DFT results

Calculations on tetragonal Sr2FeIr4Ge3 (P-4m2, no. 115) (-1.5% uniaxial strain along [110]) with PET-OMat-S (machine-learned potential) yield an energy relative to the unstrained cell of 1.807 meV/atom and a uniaxial stress, positive in tension of -2.079 GPa.

With LDA, we obtain for rhombohedral SnGeSeTe (R3m, no. 160) a volume of 25.5 Å³ per atom.

With HSE06, we obtain for trigonal RuCoAg2Al6 (P3m1, no. 156) (-2.4% biaxial strain in the (10-10) plane) a computed band gap of 0.00 eV.

Calculations on PdPtTe4 (Pca21) with r2SCAN yield a density of 9.149 g/cm³, a mean distance to the nearest neighbour of 2.737 Å, a lattice constant a of 6.673 Å, a lattice constant b of 13.29 Å, a lattice constant c of 6.648 Å and a mean distance from the Te site to its 4 nearest neighbours of 2.819 Å.

Calculations on rhombohedral CsNa2As (R-3m, no. 166) with HSEsol yield a computed band gap of 0.66 eV.

With r2SCAN, we obtain for GeO2 (Fm-3m) (remark: doubtful: the gap is so narrow that the bands may be crossed or inverted) a computed smallest direct gap of 2.069 eV. Measurements on GeO2 (rutile, P42/mnm) find a band gap of 4.6 eV (single crystal, spectroscopic ellipsometry).

Calculations on tetragonal Fe14CoNi (I4/mmm, no. 139) (+2% biaxial strain in the (001) plane, other dimensions held) with PBEsol yield a magnetic moment of 2.30 μB per atom.

With PBEsol, we obtain for rhombohedral Pb2Sn2HgS5 (R3m, no. 160) a density of 7.075 g/cm³, a mean distance to the nearest neighbour of 2.852 Å, a lattice constant a of 4.088 Å, a lattice constant c of 49.27 Å and a mean distance from the Hg site to its 6 nearest neighbours of 2.785 Å.

Calculations on triclinic In2Ga2B4AsP7 (P1, no. 1) (P1 order with 26% unlike pairs) with evGW@r2SCAN (remark: doubtful: a label or description may not fit the structure that was computed) yield a computed smallest direct gap of 0.988 eV.

Calculations on TiS (P63/mmc) with LDA yield an elastic Debye temperature of 658.6 K.

Calculations on monoclinic Na2ScTiO4 (P2/m, no. 10) with PBEsol+DMFT yield a largest lasting moment of a d shell in the paramagnet of 0.912 μB and a largest instantaneous moment of a d shell of 1.330 μB.

With MACE-MPA-0 (machine-learned potential), we obtain for tetragonal BaSr2Ti3O9 (P4/mmm, no. 123) (+1% biaxial strain in the (100) plane) an energy relative to the unstrained cell of 2.511 meV/atom and a mean in-plane stress, positive in tension of 3.143 GPa.